According to LDA, WSb [No. 194] (on the lattice of CrSb) (remark: doubtful) has a Fermi-surface average of v_F of 3.186 10⁵ m/s.
At the PBEsol level, Pb3SnRu2O9 [No. 123] (+1.5% biaxial strain in the (110) plane) shows a net magnetic moment μ of 0.24 μ_B/atom.
At the PET-OMat-S (machine-learned potential) level, dhcp Al [P63/mmc] (+3% biaxial strain in the (0001) plane, other dimensions held) shows an E_strain of 14.24 meV/atom and a mean in-plane stress (negative in compression) of 4.837 GPa.
At the PW91 level, PtPdAuCd [No. 10] (+3% biaxial strain in the (001) plane, other dimensions held) shows a density of states N(E) averaged over approximately E_F ± 0.2 eV of 0.521 states/eV per atom and a Fermi-surface average of v_F of 5.626 10⁵ m/s.
According to RPBE, Pb2FeNbO6 [No. 123] (remark: doubtful) has an E_form of -1.52 eV atom⁻¹.
Experimentally, unstrained InS (Pnnm) has a highest zone-centre phonon of 317.6 cm⁻¹ (single crystal, 300 K, Raman scattering). At the revPBE+D3(BJ) level, indium monosulfide (InS) [No. 12] (-1% biaxial strain in the (001) plane) (remark: without LO-TO splitting) shows a maximum zone-center phonon frequency (no LO-TO splitting) of 302 cm⁻¹.
At the PBEsol level, Li2PtGa [No. 216] shows a density of states N(E) averaged over approximately E_F ± 0.2 eV of 0.338 states/eV per atom and a Fermi-surface average of v_F of 8.710 10⁵ m/s.
According to SevenNet-l3i5 (machine-learned potential), MnFe5Co [No. 8] has an E_form of -0.04 eV atom⁻¹.
According to PET-OMAD-S (machine-learned potential), Li2SnMoO6 [No. 148] has a volume per atom of 10.5 Å3/atom.
According to r²SCAN, a 2D sheet of zirconium disulfide (ZrS2) (on the lattice of SnS2) has an ionization energy of 6.77 eV.
According to LDA, Zn3CTe [No. 47] has a volume per atom of 16.7 Å3/atom.
At the HSE06 level, Rb4HfSe4 [P-43m] shows a computed min. direct gap of 3.594 eV.
At the PBE level, Ni2AgSn2 [No. 156] shows a density of states N(E) averaged over approximately E_F ± 0.2 eV of 0.389 states/eV per atom.
At the HSE06@PBE level, Zn2SnGeO6 [No. 146] shows a computed band gap of 2.85 eV.
According to LDA, Pt3Al [Pm-3m] has a computed band gap of 0.00 eV.
According to PBE, Ba2ZrPbO6 [P4/mmm] has a ρ of 7.046 g/cm^3, an average nearest-neighbour interatomic distance of 2.301 angstrom, a lattice constant a of 4.294 angstrom, a c-axis lattice parameter of 8.551 angstrom and a ⟨d⟩ from the Pb site to its 6 NNs of 2.163 angstrom.